DFT results

formula & symmetry & case & measured & method & volume [Å³/atom] \\
\hline
NbSn2 & Fddd & +1.6% biaxial strain in the (001) plane & unstrained NbSn2 (Fddd): volume = 22.19 Å³/atom (diffraction) & r²SCAN & 23 \\